1. rock-salt ScSe (Fm-3m), -1.5% biaxial strain in the (111) plane: DFT-r2SCAN volume 20 Å³ per atom [measured: unstrained ScSe (Fm-3m): volume 20.09 Å³/atom (diffraction)]
2. TiSn2Se5S (Cm, #8): r²SCAN+D3(BJ) volume 25 Å³ per atom
3. nickelous bromide (Pa-3, #205): PET-OMat-S (machine-learned potential) (remark: not the ground state) volume 21 Å³ per atom [measured: NiBr2 (R-3m): volume 24.21 Å³/atom (diffraction)]
4. MgZnS2 (P3m1): DFT-PBEsol volume 21 Å³ per atom
5. hafnium(IV) oxide (P42/nmc, #137): DFT-r2SCAN volume 11 Å³ per atom [measured: HfO2 (P21/c): volume 11.53 Å³/atom (diffraction)]
6. Ru3WNb2Ti2 (P4mm, #99), P4mm order with 33% unlike pairs: MACE-MPA-0 (machine-learned potential) volume 16 Å³ per atom
7. NbTaSc2O8 (P2, #3): MACE-MPA-0+D3(BJ) (machine-learned potential) volume 12 Å³ per atom
8. In3AlScYTe6 (P1, #1): DFT-r2SCAN volume 32 Å³ per atom
9. Co2Ti3ZrSi2 (Pm, #6): DFT-PBEsol volume 15 Å³ per atom
10. zinc metavanadate (C2, #5), -1% uniaxial strain along [100]: PET-OMat-S (machine-learned potential) volume 14 Å³ per atom [measured: unstrained ZnV2O6 (C2): volume 11.07 Å³/atom (diffraction)]
11. Si2HCl5 (P21/c): r²SCAN+D3(BJ)-ATM volume 26 Å³ per atom
12. MnS6F2 (C2/m, #12), -2.4% biaxial strain in the (010) plane: rev-vdW-DF2 volume 18 Å³ per atom
13. NbAuIn (P63/mmc): DFT-r2SCAN volume 19 Å³ per atom
14. BiCuRb2Cs3Sb (R3m, #160), at 6 GPa: BEEF-vdW volume 35 Å³ per atom
15. Cu2Hf2GeSiSb2 (P-4m2, #115): r²SCAN+SOC volume 18 Å³ per atom
16. GaIn2N3 (P3m1, #156): PET-OMat-S (machine-learned potential) volume 15 Å³ per atom
17. Cd3ZnS4 (I-42m, #121): DFT-r2SCAN volume 24 Å³ per atom
18. CV2 (P-3m1), -1.2% uniaxial strain along [0001]: HISS volume 10 Å³ per atom [measured: unstrained CV2 (Pbcn): volume 10.99 Å³/atom (diffraction)]
19. Zr3Hf2N4 (P-3m1, #164), at 3 GPa: TM volume 13 Å³ per atom
20. Zn8NbMn3 (P3m1, #156), at 10 GPa: PET-OMat-S (machine-learned potential) volume 13 Å³ per atom
21. SnTi2 (P63/mmc, #194): WC volume 18 Å³ per atom [measured: volume 17.81 Å³/atom (diffraction)]
22. Cu8Ge (I4/mmm, #139): DFT-PBEsol volume 12 Å³ per atom
23. selenium(VI) fluoride (Im-3m, #229), at 6 GPa: HSE06+D3 volume 13 Å³ per atom
24. Tl4AsP3S8Se8 (C2): DFT-r2SCAN volume 28 Å³ per atom